Measurements on ThO2 (Fm-3m) find a bulk modulus of 195.3 GPa. We ran r²SCANh on ThO2 (space group Fm-3m) and found that its bulk modulus B is 205 GPa.
As measured, TmPO4 (I41/amd) has a bulk modulus of 144 GPa (zircon, 300 K, high-pressure XRD). We ran PBE0 on zircon-type TmPO4 and found that its bulk modulus B is 157 GPa.
Measurements on TaB2 (P6/mmm) find a bulk modulus of 336.3 GPa (AlB2-type hexagonal, powder, equation of state from high-pressure X-ray diffraction). When AlB2-type TaB2 is calculated with LDA, the bulk modulus B is 334 GPa.
Experiment gives OsB2 (Pmmn) a bulk modulus of 365 GPa (X-ray diffraction under pressure). We ran vdW-DF3-opt2 on RuB2-type OsB2 and found that its bulk modulus B is 318 GPa.
In the lab, InP (F-43m) shows a bulk modulus of 71 GPa (from measured elastic constants). When zinc-blende InP is calculated with rVV10, the bulk modulus B is 59 GPa.
Measurements on PbHfO3 (Pbam) find a bulk modulus of 142 GPa (orthorhombic perovskite). We ran BLYP on orthorhombic PbHfO3 (space group No. 55) and found that its bulk modulus B is 104 GPa.
In the lab, Pb (Fm-3m) shows a bulk modulus of 41.9 GPa (fcc (cF4), 300 K, ultrasonic measurement). We ran HSEsol on Pb (space group No. 225) and found that its bulk modulus B is 51 GPa.
Experimentally, Mg10Si3O14(OH)4 (superhydrous phase B, Pnnm) has a bulk modulus of 132.2 GPa (300 K, Birch-Murnaghan fit, pressure derivative fixed at 5.8, in situ X-ray diffraction). We ran PBE0 on Mg10Si3O14(OH)4 (space group No. 34) and found that its bulk modulus B is 151 GPa.
We ran OFR2 on half-Heusler HfCoSb and found that its bulk modulus B is 157 GPa.
In the lab, YAlO3 (Pnma) shows a bulk modulus of 204 GPa (room-temperature measured value quoted from Poirier). We ran GGA-PBE on the yttrium aluminum oxide YAlO3 (space group No. 62) and found that its bulk modulus B is 190 GPa.
When ReB2 (P63/mmc) is measured, the bulk modulus is 360 GPa (hexagonal ReB2, synchrotron powder XRD in diamond anvil cell). When hexagonal ReB2 (space group No. 194) is calculated with r²SCAN+D3, the bulk modulus B is 361 GPa.
In the lab, Mo2N (phase not stated) shows a bulk modulus of 301 GPa. We ran revPBE+D3 on beta-Mo2N and found that its bulk modulus B is 325 GPa.